- AgBO2 [C2/m]: r2SCAN meta-GGA volume 12 Å³ per atom
- 1T-HfSe2 [P-3m1]: PET-OMAD-S+D3(BJ) (machine-learned potential) volume 23 Å³ per atom
- HfLu2Au [P4/mmm]: r2SCAN+SOC volume 23 Å³ per atom
- Al5As4Sb [I-4m2]: GFN1-xTB (tight binding) volume 22 Å³ per atom
- AsFCl2 [Cm], at 6 GPa: DFT-LDA volume 18 Å³ per atom
- KNO2 [Amm2]: HSEsol volume 16 Å³ per atom [measured: KNO2 (Cm): volume 18.41 Å³/atom (diffraction)]
- RhB [P-6m2]: DFT (PBEsol) volume 10 Å³ per atom
- HfPt7 [Fm-3m]: SCAN volume 15 Å³ per atom
- Zr3C [Immm]: MS1 volume 19 Å³ per atom
- Ir2Ni [P-3m1]: HSE06 hybrid DFT volume 13 Å³ per atom
- Ti3Mg5 [Pmmm]: DFT (PBEsol) volume 19 Å³ per atom
- Rb3ClBr2 [P-3m1]: DFT-LDA volume 35 Å³ per atom
- Li2O [Fm-3m], +4.5% uniaxial strain along [111]: DFT-LDA volume 8 Å³ per atom [measured: unstrained Li2O (Fm-3m): volume 8.19 Å³/atom (diffraction)]
- ScPd2Zn2 [P-3m1]: revTPSS volume 17 Å³ per atom
- PtCd5 [Cmmm]: r2SCAN meta-GGA volume 19 Å³ per atom
- YVOSe2 [C2/m], at 2.5 GPa: DFT (PBEsol) volume 17 Å³ per atom
- AuCuS [Cmcm]: HSE06 hybrid DFT volume 19 Å³ per atom
- AgTe2S [Cm]: vdW-DF3-opt2 volume 26 Å³ per atom
- WTiSiGe3 [C2]: rev-vdW-DF2 volume 15 Å³ per atom
- Mg3NF3 [Pm-3m]: r2SCAN meta-GGA volume 11 Å³ per atom [measured: volume 10.71 Å³/atom (diffraction)]
- ilmenite-type ZnTiO3, -1.2% biaxial strain in the (0001) plane: SG4 volume 10 Å³ per atom
- Ta7Mo [P4/mmm]: HSE06 hybrid DFT volume 18 Å³ per atom
- SrAuZn2Ga [I4mm]: r2SCAN meta-GGA volume 21 Å³ per atom
- Nb5Pd [Cmmm], +2% biaxial strain in the (010) plane: r2SCAN+D3(BJ) volume 17 Å³ per atom
- AgCdSn [I4mm]: DFT (PBEsol) volume 21 Å³ per atom
- SrCa2As2 [P-3m1], -1.2% biaxial strain in the (0001) plane: r2SCAN meta-GGA volume 30 Å³ per atom
- Ac2NTeI [C2/m]: DFT (PBEsol) volume 33 Å³ per atom
- Mg3HgS2Se2 [Pmm2]: HSE06 hybrid DFT volume 25 Å³ per atom
- Ca2Cu2PAs [P-6m2]: DFT (PBEsol) volume 19 Å³ per atom
- YFe2Si2 [Fmmm]: DFT (PBEsol) volume 14 Å³ per atom
- BaRh2Sn [R-3m]: DFT (PBEsol) volume 25 Å³ per atom
- ordered Sn0.25Ge0.75 [R-3m], +3% uniaxial strain along [11-20]: SevenNet-l3i5 (machine-learned potential) volume 27 Å³ per atom